SrSnO3 in Imma, Ru substituting for Sn, 1 in 6
functional: PBE0
remark: doubtful
computed widest gap near the Fermi level: 2.607 eV
computed gap between filled and empty levels: 2.607 eV
experiment: undoped SrSnO3 (Pnma): band gap 3.9 eV (powder, 295 K, UV-Vis-NIR reflectance)

barium strontium gold oxide Ba4SrAu2O8 in No. 139
functional: HSEsol
computed widest gap near the Fermi level: 2.732 eV
computed gap between filled and empty levels: 2.732 eV

rubidium palladium hydride Rb2PdH6 in No. 225, neutral H_i, 36-atom simulation cell
functional: DD-PBE0
remark: doubtful
computed widest gap near the Fermi level: 3.252 eV

ReSTe in No. 119
functional: DFT-HSE06
computed widest gap near the Fermi level: 0.578 eV
computed gap between filled and empty levels: 0.578 eV

silver copper vanadium telluride Ag2CuVTe4 in No. 111
functional: DFT-PBEsol
computed widest gap near the Fermi level: 0.414 eV
computed gap between filled and empty levels: 0.414 eV

RbICl6 in No. 12, Br_Cl (site 1 of 2), 1 out of 24
functional: DFT-HSE06
remark: doubtful: the cells may differ in a second way, such as a distortion that only some of them made, so their differences needn't come from the stated change
computed widest gap near the Fermi level: 2.547 eV
computed gap between filled and empty levels: 2.547 eV

tetragonal SrTiO3 in No. 140, Pb_Sr, 1 out of 8
functional: SCAN0
computed widest gap near the Fermi level: 4.449 eV
computed gap between filled and empty levels: 4.449 eV
experiment: undoped SrTiO3 (perovskite, I4/mcm): band gap 3.22 eV (single crystal, 8 K, photoluminescence)

Cd3Zn3S4Te2 in No. 156, neutral Te_S (site 2 of 4), 36-atom simulation cell
functional: DFT-HSE06
computed widest gap near the Fermi level: 1.385 eV
computed gap between filled and empty levels: 1.385 eV

In2Al4P3As3 in P3m1
functional: DFT-HSE06
computed widest gap near the Fermi level: 1.668 eV
computed gap between filled and empty levels: 1.668 eV

Cs2Sr2AsSb in P4mm, neutral Cs vacancy (14-fold site), 24-atom cell
functional: DFT-HSE06
remark: doubtful: the k-mesh, or the interpolation on it, may be too coarse
computed widest gap near the Fermi level: 1.526 eV

Ag4SiO4 in No. 86, Cr_Si, 1 out of 4
functional: DFT-r2SCAN
computed widest gap near the Fermi level: 0.552 eV
computed gap between filled and empty levels: 0.552 eV

CdAs2 in I4122, Pd substituting for Cd, 1 in 16
functional: DD-RSH-CAM
computed widest gap near the Fermi level: 0.567 eV
computed gap between filled and empty levels: 0.567 eV
experiment: undoped CdAs2 (tetragonal, I4122): band gap 1.0 eV

LN-type ZnSnO3, Ca_Sn, 1 out of 8
functional: DFT-HSE06
computed widest gap near the Fermi level: 2.293 eV
computed gap between filled and empty levels: 0.748 eV
net spin moment of the cell: 2 μB
largest spin moment on one atom: 0.319 μB
experiment: undoped ZnSnO3 (R3c): band gap 3.4 eV

intermetallic TaMnCoGa in No. 216, Fe_Co, 1 out of 8
functional: DFT-HSE06
computed widest gap near the Fermi level: 0.962 eV
computed gap between filled and empty levels: 0.000 eV

barium zirconium oxide Ba2Zr3O8 in No. 12, Hf_Zr (site 1 of 2), 1 out of 6
functional: AM05
computed widest gap near the Fermi level: 3.921 eV
computed gap between filled and empty levels: 3.921 eV

strontium gadolinium oxide SrGd2O4 in No. 227, neutral V_Gd, 28-atom simulation cell
functional: HISS
remark: doubtful
computed widest gap near the Fermi level: 3.809 eV
computed gap between filled and empty levels: 0.000 eV
net spin moment of the cell: 46 μB
largest spin moment on one atom: 6.933 μB

CrVO4-type PVO4, Sn_P, 1 out of 6
functional: r²SCANh
remark: not the ground state
computed widest gap near the Fermi level: 0.981 eV
computed gap between filled and empty levels: 0.591 eV
net spin moment of the cell: 11 μB
largest spin moment on one atom: 1.883 μB

Cd2OS in P3m1, neutral S vacancy, 36-atom cell
functional: B3LYP
computed widest gap near the Fermi level: 1.665 eV
computed gap between filled and empty levels: 1.665 eV

Ge2Si7C in No. 44
functional: DFT-HSE06
computed widest gap near the Fermi level: 0.389 eV
computed gap between filled and empty levels: 0.389 eV

strontium aluminum niobium oxide Sr2AlNbO6 in No. 87, neutral V_O (site 1 of 2), 40-atom simulation cell
functional: HISS+SOC
computed widest gap near the Fermi level: 3.803 eV
computed gap between filled and empty levels: 1.481 eV

BaPbTi2O6 in Amm2
functional: BEEF-vdW
computed widest gap near the Fermi level: 1.822 eV
computed gap between filled and empty levels: 1.822 eV

yttrium gallium iodide YGaI4 in No. 12, neutral O_i, 36-atom simulation cell
functional: DFT-HSE06
computed widest gap near the Fermi level: 1.697 eV
computed gap between filled and empty levels: 1.697 eV

Bi4Si3O12 in I-43d, Mg substituting for Si, 1 in 6
functional: DFT-PBEsol
computed widest gap near the Fermi level: 3.623 eV
computed gap between filled and empty levels: 0.000 eV
experiment: undoped Bi4Si3O12 (I-43d): optical gap 4.35 eV (single crystal, transmission cut-off wavelength)

BaLaCuS2Se in Cmcm, Cl substituting for Se, 1 in 6
functional: DFT-HSE06
computed widest gap near the Fermi level: 2.099 eV
computed gap between filled and empty levels: 0.000 eV

magnesium cadmium zinc telluride MgCd2Zn3Te6 in No. 6, P_Te (site 3 of 6), 1 out of 12
functional: DFT-HSE06
computed widest gap near the Fermi level: 1.939 eV
computed gap between filled and empty levels: 0.000 eV

lanthanum lutetium niobium oxide LaLuNb2O8 in No. 3, neutral V_O (site 2 of 4), 24-atom simulation cell
functional: DSH
computed widest gap near the Fermi level: 3.160 eV
computed gap between filled and empty levels: 2.587 eV

InGaAl2N4 in P-42c, Mg substituting for In, 1 in 4
functional: PBEsol+D3(BJ)
remark: doubtful: the moment doesn't fit the electron count, so bands are partly filled on this k-mesh
computed widest gap near the Fermi level: 2.122 eV
computed gap between filled and empty levels: 0.000 eV

barium magnesium oxide BaMgO2 in No. 152, neutral V_Ba, 36-atom simulation cell
functional: WC
computed widest gap near the Fermi level: 3.320 eV
computed gap between filled and empty levels: 0.000 eV

Pt2S3Se, neutral S_Se in a sheet, 36-atom simulation cell
functional: WC
computed widest gap near the Fermi level: 1.631 eV
computed gap between filled and empty levels: 1.631 eV

hexagonal InGaO3 in P63/mmc, Ru substituting for Ga, 1 in 6
functional: DFT-HSE06
computed widest gap near the Fermi level: 1.369 eV
computed gap between filled and empty levels: 0.755 eV
net spin moment of the cell: 3 μB
largest spin moment on one atom: 2.362 μB
experiment: undoped InGaO3 (β-Ga2O3 type, C2/m): band gap 3.3 eV (approximate)

HgCN2 in No. 14
functional: DFT-HSE06
computed widest gap near the Fermi level: 2.956 eV
computed gap between filled and empty levels: 2.956 eV

potassium cadmium phosphide KCd4P3 in No. 166, Zn_Cd (3-fold site), 1 out of 16
functional: HLE16
computed widest gap near the Fermi level: 1.003 eV
computed gap between filled and empty levels: 1.003 eV